Simulation summary

formula; symmetry; theory; remark; result; experiment
rhombohedral RbTbSe₂; R3̄m, No. 166; r2SCAN meta-GGA; -; atomic volume 30.9 A^3/atom; volume = 30.37 Å³/atom (153 K, diffraction)
rhombohedral AgBiP₂Se₆; R3̄, No. 148; revPBE+D3; -; "lattice parameter a 6.601 Å; unit-cell parameter c 37.893 Å"; a = 6.644, c = 39.636 Å (powder X-ray diffraction)
rock salt BaO; Fm3̄m, No. 225; PBE0; without LO-TO splitting; top zone-centre optical mode 100 cm-1; highest zone-centre phonon = 146 cm⁻¹ (infrared TO mode)
rock salt BaSe; -; r²SCAN0; -; "aggregate shear modulus 23.7 GPa; aggregate Young's modulus 59.2 GPa; ν_iso 0.251; elastic constant C11 90.3 GPa; elastic constant C12 14.4 GPa; elastic constant C13 14.4 GPa"; -
MgAgAs-type ErPdSb; -; DFT-LDA; -; "aggregate shear modulus 53.7 GPa; aggregate Young's modulus 139 GPa; ν_iso 0.293; elastic constant C11 177 GPa; elastic constant C12 79.5 GPa; elastic constant C13 79.5 GPa"; Young's modulus = 123 GPa (half-Heusler, polycrystal, PEM)
B3 AlP; -; PET-OMat, harmonic, on a structure that the potential relaxed and DFT didn't; without LO-TO splitting; top zone-centre optical mode 427 cm-1; zone-centre TO phonon = 439.4 cm⁻¹ (zincblende, single crystal)
millerite (NiS); -; vdW-DF2; -; atomic volume 15.5 A^3/atom; volume = 13.96 Å³/atom (diffraction)
orthorhombic CrOCl; Pmmn, No. 59; rVV10; -; ΔEf -1.77 eV atom⁻¹; formation enthalpy = -2.01 eV/atom